Calculated properties

Formula & Space group & System & Method & Remark & Result & experimental value \\
\hline
InCr2FeO4Br4 & - & sheet & HSE06 & not the ground state & magnetic moment per atom 0.92 Bohr magnetons per atom & - \\
tetragonal SrAgNiAs2 & I-4m2 & - & MACE-MPA-0 (machine-learned potential) & without LO-TO splitting & highest optical phonon frequency at Γ 184 cm⁻¹ & - \\
rhombohedral InGaN2 & R3m & under biaxial strain of -1.2% in the (0001) plane & GFN1-xTB (tight binding) & - & strain energy 2.088 meV per atom; mean in-plane stress (negative in compression) -1.941 GPa & - \\
InGaNSb & R3m & -1.6% uniaxial strain along [0001] & PBEsol & - & V/N 21.3 Å^3/atom & - \\
orthorhombic MnFePtPd & Pmmm & - & PBE & not the ground state & magnetic moment per atom 1.88 Bohr magnetons per atom & - \\
monoclinic GeSi3O8 & C2 & under biaxial strain of -1% in the (001) plane & rigid-ion Morse (force field) & - & strain energy 0.408 meV per atom; mean in-plane stress (negative in compression) -0.466 GPa & - \\
orthorhombic PtPb4 & Ccce & in the PtSn4 lattice & PBEsol & - & mean nearest-neighbour (NN) spacing 2.765 Å; mean bond length between the Pb site and its 4 nearest neighbours 2.901 Å & - \\
trigonal WVN2 & P-3m1 & - & PBEsol & - & frequency of the lowest Γ-point optical mode (negative values denote imaginary frequencies) 209.4 cm⁻¹ & - \\
rhombohedral TiWMoC2 & R3m & - & SCAN & - & DOS within ~0.2 eV of EF 0.668 states/eV per atom & - \\
rhombohedral MoSeTe & R3m & under biaxial strain of -1.2% in the (0001) plane & PBE+D3(BJ) & - & strain perpendicular to the (0001) plane 0.775 % & - \\
CuAl & P-6m2 & -2.25% uniaxial strain along [0001] & PBE & - & V/N 13.6 Å^3/atom & unstrained CuAl (C2/m): volume = 14.03 Å³/atom (diffraction) \\
SrTiO3 & Pm & on the lattice of BaTiO3 & GW (G0W0 from PBE) & - & computed minimum direct band gap 4.242 eV & unstrained SrTiO3 (cubic perovskite, Pm-3m): smallest direct gap = 3.77 eV (single crystal, 300 K, spectroscopic ellipsometry) \\
rhombohedral MgInAlO4 & R3m & ε_[0001] = +2.4%, uniaxial & SevenNet-l3i5 (machine-learned potential) & - & V/N 11.7 Å^3/atom & - \\
orthorhombic PdPt3Si4 & Amm2 & - & PBE & - & DOS within ~0.2 eV of EF 0.143 states/eV per atom & - \\
cubic BaMoO3 & - & under biaxial strain of +1% in the (110) plane & rev-vdW-DF2 & - & strain energy 2.419 meV per atom; mean in-plane stress (negative in compression) 3.163 GPa & - \\
trigonal Cu2AlGaO4 & P-3m1 & - & GW (G0W0 from PBEsol) & - & computed minimum direct band gap 3.255 eV & - \\
Pt3Fe & P4/mmm & - & revPBE & - & DOS within ~0.4 eV of EF 0.941 states/eV per atom; maximum site-projected spin moment 3.273 μB & Pt3Fe (Pm-3m): ordered moment = 3.3 μB (for Fe) \\
hexagonal InAs & P63/mmc & - & PBEsol & - & volumetric mass density 6.866 g/cm³; mean nearest-neighbour (NN) spacing 2.843 Å; unit-cell parameter a 3.963 Å; cell parameter along the c axis 6.748 Å; closest interatomic contact involving indium 2.843 Å & InAs (zincblende, F-43m): density = 5.67 g/cm³ (300 K) \\
tetragonal CaTiO3 & P4mm & - & PBEsol & doubtful & static relative permittivity 48.4 & CaTiO3 (perovskite, Pnma): static permittivity = 160 (ceramic, 298 K) \\
tetragonal TiAlN2 & P-4m2 & - & SevenNet-l3i5 (machine-learned potential) & - & V/N 11.5 Å^3/atom & - \\
trigonal InAl2Sb3 & P3m1 & uniaxial strain ∥ [1-100]: +1.5%, transverse dimensions constant & PBE0 & - & computed minimum direct band gap 1.609 eV & - \\
PdAl2 & Fm-3m & - & PBE & - & frequency of the lowest Γ-point optical mode (negative values denote imaginary frequencies) 232.4 cm⁻¹ & - \\
rhombohedral PbCdSeTe & R3m & - & PBEsol & - & V/N 27.6 Å^3/atom & - \\
rhombohedral Li2AsTaO6 & R3 & - & PBE & - & hole conductivity effective mass (directional harmonic mean) 3.617 m_e & - \\